Ba3Al2(HPO3)6 (R-3): theory against experiment

### Volume
| source | value | notes |
|---|---|---|
| r²SCAN | 12.54 Å³/atom | calculated |
| experiment | 12.55 Å³/atom | 293 K, diffraction |